First-principles data

compound  space group  case  method  remark  calculated band gap [eV]  observed
Hf3Co2Ge3 (001)  Cmcm  19.7 Å thick film  r2SCAN  -  0.0  -
SnPtS4  P2/m  2D sheet, 2 ML  GLLB-SC  -  2.0  -
WSTe  P-3m1  2D sheet, 5 ML  PBE+D3(BJ)  -  0.3  -
GaAl2N3  P3m1  (11-20) surface, 9.4 Å film  PBEsol  -  2.2  GaAl2N3 (alloy, P63mc): band gap 4.87 eV (film, optical transmittance and reflectance)
MgZnSSe  P3m1  (11-20) surface, 12.1 Å film  PBE0@PBE  -  4.0  -
ordered Hf0.5Ti0.5O2 (010)  P2_12_12  7.6 Å thick film  rev-vdW-DF2  -  2.6  Hf0.5Ti0.5O2 (orthorhombic, Pbcn): optical gap 3.42 eV (nanostructure, nanocrystalline sputtered film, allowed indirect transition, optical transmission)
rhombohedral InSe  -  2D sheet, 3 ML  PBE+D3  -  0.8  InSe (rhombohedral gamma, R3m): band gap 1.34 eV (few layers, 12 nm, photoluminescence)
In4Al4As3PSb4  R3m  -  PBE  -  0.0  -
Mg2AgAu  Fm-3m  -  PBEsol  -  0.0  -
In3Ga2P3As2 (010)  Imm2  4.0 Å thick film  PBE0  -  2.9  -
BiSb3Se2Te4 (010)  Cm  8.4 Å thick film  PBE  -  1.0  -
ordered Sn0.5Si0.5O2 (110)  I4_1/amd  7.0 Å thick film  PBE+D3(BJ)  -  1.7  -
TiSi  -  thin (001)-oriented layer, approx. thickness 10 Å, Al instead of the outermost Si  AM05  -  0.0  -
SrGaSiH  P3m1  -  HSE06@PBE  -  1.0  -
ScGa3O6  Cm  -  PBE  -  2.8  -
GeSiO4  C2221  (110) surface, 15.2 Å film  HSE06@PBE  -  5.8  -
cubic SrSi2 (001)  -  8.2 Å thick film  AM05  -  0.0  bulk SrSi2 (P4132): band gap 0.04 eV (infrared optical conductivity)
HfZrPdPtSi2  Pmc21  (010) surface, 22.6 Å film  PBEsol  -  0.0  -
Hf5ZrN6  C2/m  -  PBEsol  -  0.0  -
InGaAlP3 (11-20)  P3m1  7.9 Å thick film  HSE03  -  1.8  -
α-GeSe  Pnma  -  HSE06@PBE  -  1.2  band gap 1.2 eV (optical)
In2AlNSb2 (100)  I-4m2  4.1 Å thick film  r2SCAN  -  0.0  -
ordered Sc0.8Al0.2N (010)  Immm  6.7 Å thick film  PBE  -  0.5  -
SnGe3  P-3m1  (10-10) surface, 3.6 Å film, hydrogen-capped  LDA  -  1.2  -
t-ZrO2 (101)  -  5.9 Å thick film  PBEsol  -  3.6  bulk ZrO2 (tetragonal, P42/nmc): band gap 5.8 eV
SnSSe  C2/m  2D sheet, 2 ML  PBE0@PBE  -  2.3  SnSSe (alloy, P-3m1): band gap 1.59 eV (nanostructure, diffuse reflectance)
SiH  P-3m1  2D sheet, 3 ML  PBE0@PBE  doubtful: differences from other cells or methods may come from unequal k-meshes, smearings or other settings  3.5  -
zinc-blende CdTe (110)  F-43m  13.8 Å thick film  revTPSS  -  1.5  bulk CdTe (zincblende, F-43m): band gap 1.56 eV (300 K)
ordered Cs0.5K0.5F (110)  P4/mmm  5.7 Å thick film  HSE06@PBE  -  6.1  -
ordered TiGa0.5Al0.5 (110)  Pmmm  11.6 Å thick film  PBE  -  0.0  -
CrB-type VB (001)  Cmcm  8.9 Å thick film  r2SCAN  -  0.0  bulk VB (Cmcm): band gap 0 eV (metallic, no gap)
quartz (SiO2)  P3_221  -  HSE06@PBE  -  7.7  band gap 9.0 eV (quartz, approximate)